{"compound": "trilithium tantalate", "space_group": "Pmn2₁", "system": "P = 2.5 GPa", "method": "HSE06", "theoretical minimum direct band gap [eV]": 5.710, "expt.": "Li3TaO4 (alloy, Fm-3m) at ambient pressure: smallest direct gap 4.95 eV (diffuse reflectance)"}